Computed values

Calculations on SnV₄O₁₂ (space group C2/c, #15) with r²SCAN+rVV10 yield a volume per atom of 11.7 Å^3/atom.
Calculations on Ti₃SnO₈ (space group P2, #3) with r²SCAN+rVV10 yield a volume per atom of 10.6 Å^3/atom.
With r²SCAN+rVV10, we obtain for Ba₂NiGa (space group R3m, #160) a volume per atom of 35.1 Å^3/atom.
With r²SCAN, we obtain for wurtzite InN a volume per atom of 15.6 Å^3/atom. In experiments on it, the volume is 15.39 Å³/atom (diffraction).
With r²SCAN, we obtain for Sc₃PtCu₂ (space group P3̄m1, #164) a volume per atom of 17.2 Å^3/atom.
With r²SCAN, we obtain for NaMnAs (space group P4/nmm) a volume per atom of 20.5 Å^3/atom. In the lab, it shows a volume of 20.87 Å³/atom (diffraction).
Calculations on OsSbTe (space group P2₁/c, #14) with r²SCAN yield a volume per atom of 22.5 Å^3/atom.
Calculations on Ca₂Ti₃O₈ (space group C2/m, #12) with r²SCAN+rVV10 yield a volume per atom of 12.2 Å^3/atom.
Calculations on KCa₂LaF₈ (space group P4/mmm, #123) with r²SCAN yield a volume per atom of 15.1 Å^3/atom.
With r²SCAN, we obtain for ZrNb3 (space group Immm) a volume per atom of 19.1 Å^3/atom.
Calculations on Pd₂BiPo (space group P6̄m2, #187) with r²SCAN yield a volume per atom of 23.1 Å^3/atom.
Calculations on BaGa₁₂O₁₉ (space group P6₃mc, #186) with HSE yield a volume per atom of 10.5 Å^3/atom.
With r²SCAN+rVV10, we obtain for RbInTe₂ (space group I4/mcm, #140) a volume per atom of 35.9 Å^3/atom.
Calculations on SrPbTi₂O₆ (space group Amm2, #38) with r²SCAN yield a volume per atom of 12.4 Å^3/atom.
Calculations on N (space group R3̄c, #167) with r²SCAN+D4 yield a volume per atom of 21.8 Å^3/atom.
With HSE, we obtain for MgZrN2 (space group R-3m) a volume per atom of 11.4 Å^3/atom.
Calculations on HfBi₂H (space group R3m, #160) with optB86b-vdW yield a volume per atom of 22.0 Å^3/atom.
Calculations on DyMoC₂ (space group Pnma, #62) with r²SCAN yield a volume per atom of 12.9 Å^3/atom.
With r²SCAN+U, we obtain for Ca3V10O25 (space group P1) a volume per atom of 12.6 Å^3/atom.
Calculations on Tl2SeS (space group Fmmm) with r²SCAN yield a volume per atom of 28.1 Å^3/atom.
With r²SCAN, we obtain for SrZnIn₂Sn (space group I4mm, #107) a volume per atom of 26.6 Å^3/atom.
With r²SCAN+rVV10, we obtain for Mg₂CdZnSe₄ (space group I4̄2m, #121) a volume per atom of 25.6 Å^3/atom.
With r²SCAN, we obtain for Hf2TaVN2 (space group P4mm) a volume per atom of 13.2 Å^3/atom.
Calculations on Ca2Pt2In (space group C2/c) with r²SCAN yield a volume per atom of 22.6 Å^3/atom.